Task: estimate the GGA-PBEsol result for Ga2AlN3 (P3m1).
Answer: cell volume per atom 11.1 Å³ per atom

Q: What does rigid-ion Morse (force field) give for ZrTiO4 (P-4m2) (at 4 GPa)?
A: The cell volume per atom is 10.9 Å³ per atom.

Q: What does MACE-MPA-0 (machine-learned potential) give for In3Ga2AlSb6 (Cm)?
A: The cell volume per atom is 32.8 Å³ per atom.

Task: estimate the GGA-PBE result for ScIn3O6 (R3) (-0.8% biaxial strain in the (0001) plane).
Answer: cell volume per atom 12.8 Å³ per atom

Q: What does PET-OMat-S (machine-learned potential) give for tetragonal Zr<sub>2</sub>AgIn (P4mm)?
A: The cell volume per atom is 21.8 Å³ per atom.

Task: estimate the GFN1-xTB (tight binding) result for W2Mo2SSe7 (Pm) (+3% biaxial strain in the (001) plane) (remark: doubtful: it relaxed to a cell whose proportions differ from the given one's by over 8%).
Answer: cell volume per atom 20.1 Å³ per atom

Q: What does GGA-PBE give for Cs4HFBr2 (Cmmm) (ε_biax = -1.2% in the (010) plane)?
A: The cell volume per atom is 37.6 Å³ per atom.

Task: estimate the GFN1-xTB (tight binding) result for rhombohedral InGa<sub>4</sub>AlP<sub>6</sub> (R3) (ε<sub>biax</sub> = -2% in the (0001) plane).
Answer: cell volume per atom 22.0 Å³ per atom

Q: What does GGA-PBEsol give for rock-salt CaTe (Fm-3m)?
A: The cell volume per atom is 31.0 Å³ per atom.
Experimentally, it has a volume of 31.93 Å³/atom (diffraction).

Q: What does MACE-MPA-0+D3(BJ) (machine-learned potential) give for rhombohedral YSc<sub>4</sub>N<sub>5</sub> (R-3m)?
A: The cell volume per atom is 11.9 Å³ per atom.

Task: estimate the GGA-PBEsol result for rhombohedral MgSiPAs (R3m) (ε<sub>biax</sub> = -1.5% in the (0001) plane).
Answer: cell volume per atom 21.7 Å³ per atom

Task: estimate the GGA-PBEsol result for rhombohedral LaIr<sub>3</sub> (R-3m) (under 4 GPa).
Answer: cell volume per atom 17.8 Å³ per atom

Q: What does GGA-PBEsol give for ε-Bi2O3 (Pccn) (-1% biaxial strain in the (100) plane)?
A: The cell volume per atom is 17.3 Å³ per atom.
Experiment gives unstrained Bi2O3 (Pccn) a volume of 17.62 Å³/atom (293 K, diffraction).

Task: estimate the PET-OMat-S+D3(BJ) (machine-learned potential) result for Cd4S3Se (R3m) (+1% biaxial strain in the (0001) plane).
Answer: cell volume per atom 26.3 Å³ per atom

Task: estimate the optB88-vdW result for trigonal HgZn<sub>5</sub>S<sub>5</sub>Te (P3m1).
Answer: cell volume per atom 22.6 Å³ per atom

Task: estimate the GGA-PBE result for hexagonal LuDyNi<sub>12</sub>P<sub>7</sub> (P-6).
Answer: cell volume per atom 12.3 Å³ per atom

Task: estimate the PET-OMat-S (machine-learned potential) result for PtCuGa6 (P-6m2).
Answer: cell volume per atom 17.6 Å³ per atom

Task: estimate the GGA-PBE result for monoclinic Hf<sub>2</sub>TiCrN<sub>4</sub> (P2/m).
Answer: cell volume per atom 10.5 Å³ per atom

Task: estimate the GGA-PBEsol result for orthorhombic MgHf<sub>2</sub>O<sub>5</sub> (Cmcm) (-1.6% strain applied along the [010] axis).
Answer: cell volume per atom 13.0 Å³ per atom

Task: estimate the PET-OMAD-S+D3(BJ) (machine-learned potential) result for monoclinic ordered In<sub>0.8</sub>Ga<sub>0.2</sub>As<sub>0.6</sub>Sb<sub>0.4</sub> (Cm) (ε<sub>biax</sub> = +1.6% in the (010) plane).
Answer: cell volume per atom 28.9 Å³ per atom

Task: estimate the GGA-PBE result for hexagonal Rb<sub>5</sub>CuSe<sub>3</sub> (P-62m).
Answer: cell volume per atom 41.4 Å³ per atom

Q: What does PET-OMAD-S (machine-learned potential) give for wurtzite AlAs (P63mc)?
A: The cell volume per atom is 22.9 Å³ per atom.
Measurements on AlAs (F-43m) find a volume of 22.67 Å³/atom (diffraction).

Q: What does GGA-PBE give for rhombohedral ordered AlAs<sub>0.5</sub>P<sub>0.5</sub> (R-3m)?
A: The cell volume per atom is 17.5 Å³ per atom.

Q: What does PET-OMat-S (machine-learned potential) give for CaPd2As2 (I4/mmm) (-4.5% biaxial strain in the (001) plane)?
A: The cell volume per atom is 18.7 Å³ per atom.